compound  space group  case  observed  method  remark  result
rock-salt NaF  -  (111) plane strained biaxially by -2%  unstrained NaF (Fm-3m): static permittivity 5.1 (table mostly at 300 K)  PBE  -  total (electronic + ionic) dielectric constant 5.1
hexagonal PbTe  P63/mmc  (0001) plane strained biaxially by -4.5%  unstrained PbTe (Fm-3m): volume 33.90 Å³/atom (diffraction)  PBE  -  volume 34.1 Å^3/atom
Hf3ZrN4  Cmmm  -  -  PET-OMat-S (machine-learned potential)  -  isotropic shear modulus μ (Hill approximation) 134.6 GPa; Young's modulus E in the Hill approximation 342.4 GPa; Hill-averaged Poisson ratio 0.272; polycrystalline longitudinal elastic wave velocity vl 5.973 km/s; transverse wave speed cT in a polycrystalline solid 3.344 km/s; Debye temperature ΘD from the average sound velocity 487.1 K
tetragonal KScAg4O4  I-4m2  20 GPa  -  PBEsol  -  volume 12.6 Å^3/atom
KLaH2  P-3m1  -  -  r2SCAN  -  volume 19.8 Å^3/atom
cubic CuCo5Te8  F-43m  -  -  PET-OMat-S (machine-learned potential)  -  formation energy -0.15 eV per atom
rhombohedral CdSnPBi  R3m  -  -  PBE+D3(BJ)  -  volume 31.2 Å^3/atom
orthorhombic PbF2  P212121  [100], [010] shear strain component = +4.5%  unstrained PbF2 (cubic, Fm-3m): band gap 5.0 eV  PBE  -  computed minimum direct band gap 4.301 eV
Ge2S3Te  Ima2  -  -  PBEsol  doubtful: it includes the strain energy of another functional's geometry  formation energy -0.13 eV per atom
HfPt2Se6  P-3m1  -0.5% uniaxial strain along [1-100]  -  PBE+D3(BJ)  -  lattice parameter a 3.723 Å; length of lattice vector c 16.06 Å; mass density 8.951 g/cc; ⟨dNN⟩ 2.565 Å; shortest Hf–neighbor distance in the first coordination shell 2.671 Å; longest Hf–neighbour distance in the first coordination sphere 2.675 Å
orthorhombic ZnGeN2  -  (010) plane strained biaxially by +2.4%  unstrained ZnGeN2 (Pna21): volume 11.40 Å³/atom (diffraction)  PBE  -  volume 12.1 Å^3/atom
trigonal Zn4GeSiO8  P3m1  -  -  rigid-ion Morse (force field)  -  lowest optical-branch frequency at the BZ center (negative for an imaginary mode) 48.55 cm-1
Zr3TiSe4Te4  -  sheet  -  PBEsol+SOC  doubtful  workfunction 5.00 eV
tetragonal VWN2Se2  P4/mmm  (001) plane strained biaxially by -1.5%  -  PBE+D3(BJ)  -  total magnetic moment per atom 0.14 Bohr magnetons per atom
tetragonal ZnSiSb2  P4/mmm  -  -  r2SCAN  doubtful  DOS near EF (about ±0.2 eV) 0.428 states/eV per atom
hexagonal Nb2SeS  P-6m2  -  -  PBEsol+SOC  -  DOS near EF (about ±0.2 eV) 0.718 states/eV per atom; average electron speed at the Fermi level 4.637 10⁵ m/s
cubic TiW  Pm-3m  uniaxial ε_[111] = +2.4%, ε⊥ = 0  -  PBEsol  -  DOS near EF (about ±0.2 eV) 1.663 states/eV per atom; average electron speed at the Fermi level 4.467 10⁵ m/s; strain-induced change in total energy 8.134 meV/atom; axial stress under uniaxial loading (tensile positive) 6.517 GPa
cubic Sr2HfZrO6  Fm-3m  -  -  PBE  -  lowest optical-branch frequency at the BZ center (negative for an imaginary mode) -153.9 cm-1
15R-SiC  R3m  -0.75% biaxial strain in the (0001) plane  unstrained SiC (P3m1): volume 10.34 Å³/atom (diffraction)  PBEsol  -  volume 10.2 Å^3/atom
stannite Cu2CdSnTe4  -  (001) plane strained biaxially by -1.2%  unstrained Cu2CdSnTe4 (stannite, I-42m): density 6.127 g/cm³ (300 K, X-ray); unstrained Cu2CdSnTe4 (tetragonal, I-42m): a = 6.198, c = 12.256 Å  PBEsol  -  lattice parameter a 6.116 Å; length of lattice vector c 12.43 Å; mass density 6.203 g/cc; ⟨dNN⟩ 2.606 Å; shortest Cd–neighbor distance in the first coordination shell 2.795 Å; longest Cd–neighbour distance in the first coordination sphere 2.795 Å
CuAgAl2Se4  I-4  -1% biaxial strain in the (001) plane  -  PBEsol  -  computed VBM–CBM gap 0.93 eV
monoclinic Ni4B3  -  -  a = 6.428, b = 4.88, c = 7.819 Å (crystal structure refinement, on the paper's own axes), density 7.43 g/cm³ (monoclinic, theoretical density from lattice)  PBE  -  lattice parameter a 6.375 Å; unit-cell parameter b 4.895 Å; length of lattice vector c 7.847 Å; mass density 7.413 g/cc; ⟨dNN⟩ 1.987 Å; lattice parameter β (conventional cell) 102.1 °
Co3Se4  C2/m  -  -  HSE06  -  computed VBM–CBM gap 0.00 eV
tetragonal Ba2SnTiO6  P4/mmm  (001) plane strained biaxially by -2%  -  rigid-ion Morse (force field)  -  strain-induced change in total energy 9.130 meV/atom; mean biaxial stress (tension positive) -5.631 GPa
BaO2  Pnma  at 3 GPa  BaO2 (I4/mmm) at ambient pressure: volume 16.33 Å³/atom (diffraction)  PET-MAD-S 1.6 (machine-learned potential)  -  volume 15.9 Å^3/atom
SiGe2Sb4  P21/m  -  -  PBEsol  -  formation energy 0.31 eV per atom
trigonal In2GaSeS3  P3m1  +3% uniaxial strain parallel to [11-20]  -  rev-vdW-DF2  -  volume 25.3 Å^3/atom
RhIrAl2  P4/mmm  -  -  SevenNet-0 (machine-learned potential)  -  K0 218 GPa
L21 YbAu2In  -  (111) plane strained biaxially by +0.75%  -  LDA (VWN)  -  DOS near EF (about ±0.2 eV) 1.167 states/eV per atom; average electron speed at the Fermi level 3.369 10⁵ m/s
orthorhombic Mg2PtO4  Imma  -0.75% uniaxial strain parallel to [001]  -  LDA  -  computed minimum direct band gap 1.116 eV
GaInPSb  R3m  +0.8% uniaxial strain along [0001]  -  LAK  -  volume 28.8 Å^3/atom
orthorhombic Pb2ZrTiO6  Pmm2  -  -  LDA  -  volume 13.2 Å^3/atom